Simulation summary

PBEsol run on trigonal CsRbZrF₆ [P3̄m1], P3̄m1-type order, 0% pairs of dissimilar atoms finished: mean atomic volume = 18 Å³ per atom
PBE run on rhombohedral Ga₇Te₁₀ [R32], (0001) in-plane biaxial strain of -1% finished: mean atomic volume = 33 Å³ per atom [experiment: unstrained Ga7Te10 (R32): volume 31.10 Å³/atom (diffraction)]
MACE-MPA-0 (machine-learned potential) run on tetragonal CaCdCoAs₂ [I4̄m2] finished: mean atomic volume = 20 Å³ per atom
optB88-vdW run on ZrP [Fm-3m], at 5 GPa finished: mean atomic volume = 18 Å³ per atom [experiment: ZrP (Fm-3m) at ambient pressure: volume 18.30 Å³/atom (diffraction)]
rev-vdW-DF2 run on orthorhombic InB₂P₃ [Cmcm] finished: mean atomic volume = 16 Å³ per atom
PBE run on orthorhombic Ni₂InSb [Pmn2₁], ε_[010] = -0.75%, uniaxial finished: mean atomic volume = 17 Å³ per atom
PET-MAD-S 1.6 (machine-learned potential) run on Ga2Al3P5 [I-4m2], at 6 GPa finished: mean atomic volume = 19 Å³ per atom
GFN1-xTB (tight binding) run on rhombohedral SnSi₆C₇ [R3m] finished: mean atomic volume = 12 Å³ per atom
GFN1-xTB (tight binding) run on orthorhombic ordered W₀.₂₅Mo₀.₇₅S₂ [Pmm2], (010) in-plane biaxial strain of -1% (remark: doubtful: it relaxed to a cell whose proportions differ from the given one's by over 8%) finished: mean atomic volume = 17 Å³ per atom
LDA run on cubic ordered Sc₀.₇₅In₀.₂₅N [Pm3̄m] finished: mean atomic volume = 11 Å³ per atom
PET-MAD-S 1.6 (machine-learned potential) run on tetragonal Zr₂N₂O [I4/mmm] finished: mean atomic volume = 18 Å³ per atom
PBE run on Fe3PtNi3 [R3m], -2.4% biaxial strain in the (0001) plane finished: mean atomic volume = 12 Å³ per atom
PBEsol run on defect chalcopyrite HgGa2S4 [I-4], +1.5% biaxial strain in the (001) plane finished: mean atomic volume = 22 Å³ per atom [experiment: unstrained HgGa2S4 (I-4): volume 22.21 Å³/atom (diffraction)]
AM05 run on LiBSe2 [Cm], at 15 GPa finished: mean atomic volume = 14 Å³ per atom
PET-MAD-S 1.6 (machine-learned potential) run on rhombohedral ordered Cd₀.₆Zn₀.₄O [R3̄m], ε_[0001] = +2%, uniaxial finished: mean atomic volume = 12 Å³ per atom
MACE-MPA-0 (machine-learned potential) run on orthorhombic Ir₂CoPtAl₄ [Cmmm] finished: mean atomic volume = 13 Å³ per atom